Relaxed structures from a DFT study of Pd on Si's site in ZrSiO4 (I41/amd)

They can include metastable forms and reference structures, such as a clean host or a free molecule. Learned potentials proposed many of the starting structures, and made any amorphous part.

A periodic cell (O168PdSi41Zr42, charge -4), relaxed in r2SCAN:
252
Lattice="-13.2452 0 5.988 -6.6226 -13.2452 0 3.3113 3.3113 14.9701" pbc="T T T"
O -4.515 -8.225 0.323
Si -3.314 -4.945 0.758
O -6.653 -12.87 1.01
O -6.477 -10.267 1
O -10.107 -12.748 1.833
O -3.303 -6.167 1.832
O -3.322 -3.722 1.822
O -9.026 -10.64 2.192
Si -6.621 -4.965 2.242
Zr -3.309 -1.572 2.22
O -5.384 -8.253 2.703
O -7.844 -8.23 2.68
O -5.399 -1.659 2.673
O -1.244 -1.64 2.686
Pd -7.261 -11.34 2.766
O -12.05 -11.531 3.339
O -5.401 -4.956 3.32
O -7.831 -4.946 3.328
Si -6.628 -8.276 3.743
Zr -9.933 -5.02 3.726
Zr -3.312 -4.955 3.736
Si -6.614 -1.651 3.745
Zr -9.887 -11.627 3.808
O -10.023 -9.508 4.198
O -9.945 -7.047 4.213
O -3.301 -7.042 4.189
O -9.932 -2.896 4.159
O -3.322 -2.894 4.181
O -3.304 -0.464 4.184
O -13.241 -9.472 4.825
O -13.248 -7.04 4.837
O -6.627 -7.033 4.814
O -6.612 -2.867 4.82
O -6.612 -0.431 4.819
O -6.59 -9.429 4.896
O -0.032 -0.47 4.879
Zr -13.251 -11.569 5.242
Zr -6.558 -11.578 5.246
Si -9.96 -8.277 5.246
Zr -6.625 -4.967 5.235
Si -9.931 -1.676 5.231
Si -3.313 -1.684 5.249
Zr -13.244 -4.937 5.264
O -17.741 -11.612 5.631
O -15.328 -11.575 5.7
O -11.174 -11.606 5.719
O -8.711 -11.605 5.667
O -11.155 -4.965 5.672
O -8.708 -4.957 5.675
O -4.531 -4.971 5.674
O -2.085 -4.963 5.679
O -15.333 -8.277 6.313
O -11.164 -8.27 6.345
O -8.733 -8.29 6.323
O -4.516 -8.256 6.348
O -11.137 -1.673 6.31
O -8.706 -1.662 6.299
O -4.533 -1.656 6.321
O -2.103 -1.685 6.332
Si -9.926 -11.594 6.748
Zr -13.256 -8.267 6.746
Zr -6.625 -8.272 6.743
Si -9.934 -4.958 6.736
Si -3.309 -4.97 6.741
Zr -6.631 -1.641 6.736
Zr -13.251 -1.516 6.702
Si -16.577 -11.584 6.751
O -13.252 -10.358 7.172
O -6.637 -10.343 7.214
O -13.252 -6.191 7.185
O -6.63 -6.175 7.161
O -13.249 -3.749 7.159
O -6.62 -3.734 7.165
O -6.638 0.441 7.17
O -0.019 0.421 7.213
O -16.591 -10.36 7.819
O -9.92 -10.373 7.821
O -9.934 -6.179 7.811
O -3.298 -6.184 7.821
O -9.931 -3.742 7.814
O -3.317 -3.748 7.811
O -9.943 0.434 7.813
O -3.294 0.433 7.825
Si -13.27 -11.581 8.243
Si -6.628 -11.584 8.248
Zr -16.587 -8.28 8.242
Zr -9.937 -8.273 8.235
Si -6.624 -4.957 8.231
Si -13.249 -4.949 8.233
Zr -3.313 -1.656 8.239
Zr -9.962 -1.634 8.234
Zr -3.314 -8.278 8.269
O -7.852 -1.649 8.647
O -14.475 -8.274 8.669
O -12.031 -8.273 8.676
O -7.853 -8.255 8.674
O -5.407 -8.259 8.679
O -1.228 -1.669 8.67
O -12.022 -1.632 8.684
O -5.408 -1.636 8.658
O -14.475 -11.577 9.32
O -12.027 -11.585 9.296
O -14.463 -4.961 9.316
O -12.027 -4.966 9.309
O -7.846 -4.959 9.3
O -5.399 -4.963 9.292
O -1.224 1.657 9.327
O 1.224 1.657 9.309
O -18.647 -11.677 9.503
Zr -9.938 -11.584 9.738
Si -13.257 -8.27 9.739
Si -6.631 -8.266 9.75
Zr -9.938 -4.957 9.728
Zr -3.299 -4.97 9.728
Si -0.002 -1.653 9.733
Si -13.26 -1.63 9.73
Si -6.636 -1.643 9.72
Zr -16.691 -11.588 9.76
O -3.318 -2.863 10.148
O -16.561 -9.483 10.181
O -9.951 -9.493 10.155
O -9.938 -7.051 10.152
O -3.318 -7.06 10.172
O -9.952 -2.876 10.163
O -9.903 -0.441 10.171
O -3.31 -0.431 10.157
O -13.242 -9.488 10.813
O -6.635 -9.501 10.795
O -13.256 -7.05 10.809
O -6.633 -7.039 10.809
O -13.243 -2.88 10.789
O -6.634 -2.867 10.776
O -6.63 -0.43 10.799
O -0.007 -0.434 10.804
Zr -13.268 -11.582 11.213
Si -16.553 -8.265 11.247
Si -9.941 -8.27 11.226
Zr -13.245 -4.957 11.227
Zr -6.62 -4.963 11.225
Si -9.934 -1.656 11.236
Si -3.308 -1.65 11.23
Zr 0.004 1.668 11.227
Si -3.331 -8.275 11.274
O -11.156 -5.01 11.648
O -8.726 -4.919 11.643
O -4.521 -4.942 11.602
O -2.08 -4.922 11.616
O -4.54 1.65 11.644
O -15.304 -11.586 11.694
O -2.103 1.657 11.661
O -17.74 -11.577 11.764
O -15.33 -8.271 12.319
O -11.157 -8.264 12.298
O -8.719 -8.279 12.28
O -4.568 -8.267 12.31
O -8.712 -1.677 12.307
O -2.085 -1.651 12.293
O -11.153 -1.633 12.307
O -4.533 -1.634 12.288
Zr -13.238 -8.277 12.743
Si -9.938 -4.964 12.723
Si -3.308 -4.937 12.686
Zr -6.616 -1.65 12.72
Zr 0.002 -1.654 12.728
Zr -13.245 -1.642 12.724
Si -3.329 1.646 12.727
Zr -6.628 -8.271 12.796
Si -9.879 1.657 12.777
O -6.591 -10.398 13.108
O -13.225 -3.745 13.146
O -6.514 -3.724 13.075
O -13.238 -10.37 13.156
O -13.228 -6.183 13.157
O -6.739 -6.136 13.152
O -6.608 0.436 13.151
O -0.006 0.429 13.152
O -3.318 -6.167 13.7
O -3.317 -3.713 13.748
O -16.507 -10.365 13.845
O -9.978 -10.381 13.796
O -9.869 -6.182 13.8
O -10.032 -3.733 13.766
O -9.887 0.429 13.836
O -3.323 0.426 13.794
Zr -9.887 -8.293 14.232
Si -13.212 -4.96 14.227
Si -6.67 -4.895 14.206
Zr -9.931 -1.675 14.238
Zr -3.313 -1.671 14.239
Si -6.612 1.653 14.223
Si -0.012 1.663 14.212
Zr -3.348 -8.267 14.379
O -7.854 -8.493 14.583
O -12.038 -8.307 14.632
O -7.836 -1.661 14.646
O -5.407 -1.67 14.645
O -12.031 -1.644 14.649
O -1.216 -1.643 14.647
O -14.469 -8.272 14.665
O -5.496 -8.154 14.662
O -7.907 -4.498 15.155
O -14.447 -4.96 15.281
O -11.999 -4.964 15.302
O -5.446 -4.998 15.267
O -5.398 1.645 15.3
O -7.829 1.652 15.296
O -1.246 1.653 15.266
O 1.186 1.677 15.296
Si -13.237 -8.287 15.726
Zr -3.321 -5.056 15.676
Zr -9.848 -4.997 15.722
Si -6.621 -1.704 15.732
Zr -9.927 1.649 15.733
Zr -3.309 1.662 15.723
Si -6.691 -8.064 15.821
O -10.118 -7.081 16.141
O -7.551 -6.674 16.11
O -9.981 -2.88 16.138
O -3.301 -2.848 16.129
O -16.574 -9.496 16.174
O -9.938 -9.507 16.172
O -9.932 -0.452 16.15
O -3.315 -0.417 16.154
O -13.24 -9.512 16.791
O -13.237 -7.061 16.79
O -13.24 -2.873 16.79
O -6.583 -2.898 16.826
O -6.622 -0.457 16.781
Si -9.96 -8.27 17.233
Zr -6.61 -5.16 17.154
Zr -13.219 -4.972 17.209
Si -9.944 -1.673 17.221
Zr -6.617 1.634 17.216
O -8.721 -4.906 17.641
O -11.15 1.605 17.608
O -8.709 1.614 17.613
O -4.526 1.652 17.649
O -11.153 -4.953 17.661
O -15.321 -8.272 18.274
O -11.171 -8.301 18.322
O -11.162 -1.659 18.293
O -8.721 -1.672 18.287
Zr -13.279 -8.286 18.734
Si -9.926 -4.938 18.721
Si -9.933 1.631 18.686
O -13.244 -6.174 19.135
O -13.233 -3.739 19.133
O -6.616 2.853 19.127
O -9.936 2.875 19.683
O -9.94 0.415 19.752
Si -13.241 -4.956 20.21
O -12.031 -1.652 20.64

A periodic cell (O168PdSi41Zr42, charge -3, atomic moments summing to 0.9 μB), relaxed in r2SCAN:
252
Lattice="-13.2452 0 5.988 -6.6226 -13.2452 0 3.3113 3.3113 14.9701" pbc="T T T"
O -4.517 -8.267 0.306
Si -3.311 -4.959 0.745
O -6.857 -10.205 0.887
O -6.655 -12.847 0.987
O -9.933 -12.816 1.815
O -3.305 -6.179 1.816
O -3.319 -3.743 1.818
Si -6.624 -4.95 2.238
Zr -3.291 -1.635 2.242
Pd -5.921 -11.08 2.369
O -7.853 -8.245 2.669
O -5.391 -8.227 2.657
O -5.399 -1.652 2.667
O -1.229 -1.68 2.664
O -12.031 -11.584 3.328
O -7.842 -4.955 3.315
O -5.403 -4.96 3.311
O -7.871 -11.593 3.497
Si -6.62 -8.288 3.72
Zr -9.935 -4.967 3.74
Zr -3.308 -4.964 3.734
Si -6.615 -1.656 3.742
Zr -9.786 -11.592 3.777
O -9.936 -9.479 4.17
O -9.939 -7.043 4.178
O -3.302 -7.041 4.178
O -9.935 -2.876 4.161
O -3.314 -2.892 4.177
O -3.316 -0.459 4.18
O -13.247 -9.483 4.816
O -6.595 -9.473 4.834
O -6.622 -7.055 4.798
O -13.236 -7.044 4.813
O -6.616 -2.881 4.806
O -6.627 -0.441 4.816
O -0.185 -0.552 4.91
Zr -6.627 -11.652 5.159
Zr -13.225 -11.587 5.224
Si -9.935 -8.27 5.241
Zr -6.622 -4.981 5.232
Si -9.933 -1.658 5.239
Si -3.32 -1.671 5.248
Zr -13.242 -4.937 5.259
O -17.743 -11.56 5.647
O -15.322 -11.586 5.665
O -11.176 -11.581 5.702
O -11.145 -4.965 5.662
O -8.711 -4.961 5.665
O -4.531 -4.972 5.662
O -2.087 -4.967 5.669
O -8.723 -11.616 5.773
O -15.326 -8.265 6.3
O -11.153 -8.274 6.319
O -8.721 -8.27 6.32
O -4.514 -8.262 6.333
O -11.14 -1.658 6.314
O -8.705 -1.67 6.298
O -4.547 -1.662 6.315
O -2.129 -1.708 6.354
Si -16.546 -11.589 6.747
Zr -13.245 -8.28 6.735
Zr -6.617 -8.307 6.719
Si -9.93 -4.959 6.737
Si -3.312 -4.968 6.731
Zr -6.632 -1.656 6.735
Zr -13.248 -1.508 6.709
Si -9.967 -11.593 6.773
O -13.242 -3.762 7.148
O -13.249 -10.367 7.172
O -6.654 -10.347 7.189
O -13.245 -6.201 7.167
O -6.629 -6.197 7.151
O -6.621 -3.757 7.151
O -6.621 0.429 7.167
O 0.021 0.414 7.182
O -16.511 -10.354 7.806
O -9.962 -10.368 7.846
O -9.933 -6.184 7.806
O -3.302 -6.185 7.805
O -3.326 -3.754 7.81
O -9.928 -3.746 7.815
O -9.887 0.421 7.795
O -3.355 0.432 7.848
Si -13.253 -11.595 8.239
Si -6.624 -11.588 8.216
Zr -16.562 -8.278 8.233
Zr -9.929 -8.278 8.237
Si -13.245 -4.963 8.223
Si -6.629 -4.978 8.219
Zr -3.32 -1.653 8.239
Zr -9.948 -1.634 8.246
Zr -3.308 -8.27 8.257
O -7.832 -1.69 8.638
O -14.462 -8.272 8.659
O -12.02 -8.279 8.666
O -7.848 -8.267 8.664
O -5.397 -8.276 8.667
O -12.012 -1.659 8.701
O -5.402 -1.659 8.665
O -1.223 -1.662 8.665
O -14.446 -11.609 9.33
O -12.022 -11.589 9.308
O -14.464 -4.978 9.303
O -12.025 -4.99 9.302
O -7.844 -4.974 9.299
O -5.408 -4.976 9.287
O -1.22 1.639 9.305
O 1.223 1.672 9.293
O -18.47 -12.296 9.723
Zr -9.938 -11.586 9.741
Si -13.245 -8.281 9.73
Si -6.624 -8.276 9.727
Zr -9.941 -4.966 9.725
Zr -3.312 -4.958 9.708
Si -13.265 -1.668 9.732
Si -6.63 -1.661 9.725
Si 0.005 -1.656 9.724
Zr -16.627 -11.608 9.797
O -16.562 -9.472 10.15
O -3.312 -2.86 10.143
O -9.928 -9.494 10.17
O -9.933 -7.056 10.156
O -3.308 -7.045 10.161
O -9.936 -2.905 10.177
O -9.747 -0.481 10.175
O -3.309 -0.428 10.166
O -13.238 -9.497 10.806
O -6.634 -9.499 10.793
O -13.245 -7.065 10.805
O -6.626 -7.053 10.794
O -13.231 -2.923 10.782
O -6.632 -2.88 10.795
O -6.621 -0.449 10.807
O 0.004 -0.436 10.794
Si -16.554 -8.269 11.232
Si -9.931 -8.271 11.234
Zr -13.244 -4.972 11.22
Zr -6.627 -4.968 11.214
Si -9.903 -1.676 11.237
Si -3.308 -1.65 11.228
Zr -6.635 1.651 11.211
Zr -0.001 1.658 11.208
Si -3.307 -8.263 11.251
O -4.535 -4.903 11.598
O -2.084 -4.896 11.593
O 2.086 1.614 11.616
O -15.308 -11.579 11.695
O -11.156 -4.983 11.652
O -8.718 -4.97 11.652
O -4.535 1.66 11.654
O -2.095 1.658 11.652
O -17.76 -11.413 11.786
O -15.329 -8.278 12.302
O -11.155 -8.271 12.3
O -8.715 -8.266 12.306
O -4.553 -8.265 12.28
O -8.706 -1.701 12.338
O -11.145 -1.63 12.286
O -4.531 -1.649 12.293
O -2.085 -1.646 12.291
Zr -13.244 -8.284 12.727
Zr -6.614 -8.279 12.729
Si -9.938 -4.967 12.724
Si -3.307 -4.917 12.662
Zr -13.262 -1.661 12.719
Zr -6.619 -1.653 12.725
Zr 0.006 -1.651 12.717
Si -3.315 1.662 12.723
Si -16.52 -11.544 12.771
O -6.641 -10.381 13.125
O -13.235 -6.196 13.149
O -6.629 -6.171 13.135
O -13.234 -3.757 13.144
O -6.643 -3.737 13.127
O -0.01 0.434 13.136
O -13.232 -10.366 13.156
O -6.612 0.433 13.152
O -3.295 -6.156 13.656
O -3.311 -3.701 13.74
O -9.938 -10.36 13.791
O -9.939 -6.185 13.796
O -9.95 -3.746 13.793
O -3.314 0.443 13.793
O -9.909 0.451 13.815
O -16.462 -10.347 13.868
Zr -9.929 -8.272 14.229
Si -13.237 -4.973 14.214
Si -6.644 -4.95 14.207
Zr -9.935 -1.647 14.223
Zr -3.31 -1.642 14.227
Si -6.61 1.655 14.22
Si -0.01 1.655 14.209
Zr -3.34 -8.282 14.301
O -12.024 -8.277 14.647
O -5.468 -8.304 14.588
O -12.018 -1.666 14.648
O -5.407 -1.649 14.64
O -1.218 -1.642 14.641
O -14.459 -8.266 14.65
O -7.867 -8.274 14.666
O -7.841 -1.655 14.655
O -14.461 -4.967 15.273
O -12.023 -4.968 15.292
O -7.865 -4.963 15.275
O -5.434 -4.887 15.269
O -7.822 1.647 15.297
O 1.2 1.645 15.277
O -5.39 1.659 15.291
O -1.234 1.661 15.276
Zr -3.326 -4.975 15.625
Si -13.241 -8.275 15.722
Si -6.621 -8.279 15.726
Zr -9.93 -4.967 15.722
Si -6.619 -1.656 15.722
Zr -9.926 1.662 15.724
Zr -3.304 1.673 15.722
O -9.942 -9.488 16.145
O -9.944 -7.053 16.146
O -9.932 -2.876 16.141
O -3.319 -2.83 16.118
O -9.934 -0.445 16.136
O -3.313 -0.405 16.15
O -16.556 -9.487 16.166
O -13.242 -9.5 16.784
O -13.24 -7.048 16.781
O -6.611 -7.041 16.769
O -13.237 -2.874 16.784
O -6.629 -2.87 16.797
O -6.607 -0.432 16.787
Si -9.926 -8.271 17.229
Zr -13.24 -4.964 17.205
Zr -6.599 -4.981 17.212
Si -9.932 -1.658 17.216
Zr -6.618 1.659 17.213
O -11.146 -4.952 17.639
O -8.71 -4.956 17.636
O -8.711 1.614 17.605
O -4.527 1.661 17.641
O -15.313 -8.266 18.271
O -11.165 -8.273 18.281
O -11.157 -1.659 18.279
O -8.709 -1.653 18.28
Zr -13.257 -8.273 18.728
Si -9.924 -4.952 18.713
Si -9.936 1.624 18.677
O -13.232 -6.166 19.116
O -13.242 -3.737 19.127
O -6.623 2.868 19.129
O -9.934 0.414 19.747
O -9.937 2.874 19.669
Si -13.235 -4.958 20.2
O -12.032 -1.657 20.625

A periodic cell (O168PdSi41Zr42, charge -1, atomic moments summing to 0.9 μB), relaxed in r2SCAN:
252
Lattice="-13.2452 0 5.988 -6.6226 -13.2452 0 3.3113 3.3113 14.9701" pbc="T T T"
O -4.494 -8.182 0.293
Si -3.305 -4.967 0.748
O -6.243 -10.252 0.819
O -6.683 -12.785 0.987
O -9.938 -12.832 1.824
O -3.295 -6.184 1.822
O -3.309 -3.747 1.82
Pd -6.98 -11.237 2.245
Si -6.615 -4.96 2.242
Zr -3.303 -1.655 2.258
O -7.803 -8.402 2.631
O -5.378 -8.273 2.665
O -5.403 -1.666 2.667
O -1.224 -1.62 2.698
O -12.036 -11.588 3.324
O -7.836 -4.966 3.314
O -5.397 -4.965 3.314
O -5.434 -11.532 3.503
O -7.962 -11.975 3.673
Si -6.601 -8.307 3.731
Zr -9.928 -4.975 3.743
Zr -3.301 -4.977 3.736
Si -6.618 -1.66 3.745
Zr -9.956 -11.627 3.838
O -9.926 -9.509 4.184
O -9.893 -7.076 4.16
O -3.303 -7.059 4.168
O -9.928 -2.889 4.168
O -3.304 -2.898 4.179
O -3.41 -0.471 4.197
O -13.235 -9.5 4.817
O -6.655 -9.505 4.828
O -13.229 -7.058 4.81
O -6.637 -7.068 4.785
O -6.62 -2.881 4.814
O -6.619 -0.441 4.82
O 0.087 -0.501 4.9
Zr -13.265 -11.591 5.248
Si -9.922 -8.286 5.248
Zr -6.618 -4.977 5.231
Si -9.931 -1.661 5.233
Zr -6.633 -11.638 5.288
Zr -13.24 -4.955 5.25
Si -3.328 -1.686 5.258
O -17.719 -11.678 5.578
O -15.323 -11.588 5.683
O -11.19 -11.593 5.706
O -11.144 -4.979 5.661
O -8.71 -4.973 5.662
O -4.53 -4.976 5.661
O -2.085 -4.975 5.662
O -8.749 -11.553 5.797
O -15.312 -8.284 6.298
O -11.148 -8.271 6.313
O -8.717 -8.283 6.334
O -4.53 -8.288 6.304
O -11.149 -1.655 6.303
O -8.714 -1.652 6.31
O -4.538 -1.694 6.339
O -2.099 -1.652 6.32
Si -16.576 -11.6 6.727
Zr -13.236 -8.276 6.738
Zr -6.625 -8.298 6.73
Si -9.929 -4.966 6.737
Si -3.307 -4.973 6.727
Zr -6.629 -1.66 6.744
Zr -13.248 -1.574 6.728
Si -9.989 -11.579 6.802
O -6.629 -6.198 7.145
O -13.249 -10.368 7.172
O -6.623 -10.364 7.196
O -13.24 -6.182 7.159
O -6.634 -3.756 7.152
O -13.245 -3.735 7.162
O -6.635 0.433 7.174
O -0.006 0.418 7.207
O -16.601 -10.364 7.78
O -9.931 -6.183 7.813
O -3.307 -6.193 7.796
O -3.305 -3.754 7.802
O -9.933 -3.744 7.806
O -9.965 0.44 7.816
O -10.009 -10.36 7.87
O -3.37 0.437 7.857
Si -13.274 -11.589 8.246
Zr -16.555 -8.286 8.221
Zr -3.309 -8.286 8.227
Si -13.241 -4.954 8.227
Si -6.628 -4.978 8.219
Zr -3.314 -1.653 8.245
Zr -9.948 -1.644 8.232
Zr -9.931 -8.271 8.252
Si -0.01 1.655 8.254
O -14.462 -8.277 8.655
O -12.022 -8.269 8.664
O -7.842 -8.278 8.665
O -5.4 -8.278 8.656
O -7.851 -1.66 8.659
O -5.41 -1.662 8.666
O -1.22 -1.661 8.662
O -12.031 -1.632 8.651
O -14.494 -11.583 9.31
O -12.052 -11.592 9.324
O -14.459 -4.974 9.303
O -12.021 -4.973 9.303
O -7.843 -4.974 9.298
O -5.405 -4.975 9.281
O -1.233 1.659 9.323
O 1.216 1.654 9.319
Zr -16.646 -11.588 9.741
Si -13.246 -8.278 9.73
Si -6.618 -8.281 9.731
Zr -9.934 -4.961 9.73
Zr -3.306 -4.961 9.698
Si -6.632 -1.656 9.732
Si 0.002 -1.654 9.729
Si -13.235 -1.648 9.742
Zr -9.954 -11.582 9.762
O -16.542 -9.496 10.149
O -3.313 -7.051 10.138
O -3.307 -2.863 10.141
O -9.926 -9.488 10.18
O -9.925 -7.051 10.166
O -9.938 -2.878 10.156
O -9.937 -0.443 10.164
O -3.311 -0.428 10.168
O -13.242 -9.494 10.806
O -6.624 -9.498 10.806
O -13.244 -7.06 10.803
O -6.619 -7.057 10.798
O -13.247 -2.901 10.785
O -6.632 -2.877 10.802
O -6.627 -0.44 10.806
O 0.001 -0.436 10.803
Zr -13.27 -11.591 11.22
Si -16.551 -8.283 11.222
Si -9.922 -8.267 11.244
Si -3.313 -8.274 11.207
Zr -13.241 -4.97 11.222
Zr -6.621 -4.967 11.211
Si -9.93 -1.66 11.233
Si -3.306 -1.653 11.227
Zr 0.001 1.658 11.232
O -8.71 -4.963 11.65
O -4.532 -4.896 11.592
O -2.082 -4.914 11.604
O 2.096 1.629 11.639
O -17.77 -11.612 11.713
O -15.329 -11.593 11.664
O -11.148 -4.969 11.656
O -4.538 1.662 11.662
O -2.093 1.662 11.667
O -15.335 -8.282 12.3
O -11.145 -8.268 12.31
O -8.703 -8.268 12.317
O -4.538 -8.282 12.266
O -11.131 -1.687 12.327
O -8.704 -1.66 12.301
O -4.527 -1.653 12.296
O -2.084 -1.65 12.296
Zr -13.24 -8.282 12.723
Zr -6.603 -8.273 12.732
Si -9.926 -4.97 12.725
Si -3.313 -4.914 12.659
Zr -13.234 -1.668 12.73
Zr -6.618 -1.657 12.724
Zr 0.01 -1.652 12.718
Si -9.913 1.644 12.744
Si -3.316 1.664 12.731
O -13.231 -6.195 13.146
O -6.615 -6.18 13.129
O -13.234 -3.755 13.143
O -6.621 -3.747 13.15
O 0.001 0.439 13.148
O -13.239 -10.371 13.153
O -6.616 -10.367 13.158
O -6.618 0.431 13.152
O -3.343 -6.154 13.665
O -16.535 -10.378 13.812
O -9.932 -10.363 13.803
O -9.923 -6.189 13.799
O -9.912 -3.758 13.806
O -3.301 -3.712 13.756
O -9.904 0.427 13.82
O -3.313 0.443 13.799
Zr -9.925 -8.277 14.231
Zr -3.268 -8.272 14.174
Si -13.231 -4.974 14.214
Si -6.61 -4.973 14.214
Zr -9.925 -1.664 14.229
Zr -3.304 -1.637 14.221
Si -6.615 1.652 14.221
Si 0.003 1.654 14.226
O -14.459 -8.278 14.642
O -12.019 -8.279 14.646
O -5.397 -8.244 14.633
O -5.393 -1.657 14.644
O -1.212 -1.654 14.643
O -7.834 -8.261 14.677
O -12.018 -1.666 14.653
O -7.832 -1.673 14.651
O -14.453 -4.97 15.277
O -12.012 -4.969 15.288
O -7.82 -5.004 15.302
O -5.388 -4.971 15.279
O -7.831 1.649 15.295
O -5.394 1.65 15.293
O 1.216 1.639 15.299
O -1.223 1.652 15.291
Zr -3.272 -4.947 15.625
Si -13.241 -8.28 15.715
Si -6.595 -8.297 15.731
Zr -9.921 -4.974 15.72
Si -6.61 -1.67 15.719
Zr -9.93 1.647 15.72
Zr -3.304 1.66 15.725
O -16.555 -9.499 16.131
O -9.934 -7.061 16.149
O -9.918 -2.89 16.149
O -3.307 -2.86 16.136
O -9.927 -0.452 16.144
O -3.306 -0.426 16.144
O -9.937 -9.497 16.15
O -13.236 -9.503 16.781
O -13.236 -7.057 16.782
O -6.497 -7.095 16.831
O -13.237 -2.874 16.785
O -6.598 -2.895 16.788
O -6.611 -0.452 16.792
Si -9.937 -8.28 17.224
Zr -13.233 -4.966 17.2
Zr -6.6 -4.986 17.217
Si -9.924 -1.667 17.218
Zr -6.616 1.647 17.208
O -11.133 -4.973 17.636
O -8.692 -4.985 17.643
O -8.708 1.62 17.619
O -4.525 1.651 17.64
O -15.322 -8.275 18.242
O -11.161 -8.279 18.29
O -11.145 -1.661 18.286
O -8.701 -1.67 18.286
Zr -13.241 -8.291 18.704
Si -9.917 -4.971 18.714
Si -9.926 1.627 18.696
O -13.244 -6.18 19.127
O -13.203 -3.742 19.108
O -6.598 2.852 19.11
O -9.915 2.863 19.725
O -9.929 0.42 19.776
Si -13.213 -4.952 20.19
O -12.023 -1.659 20.63
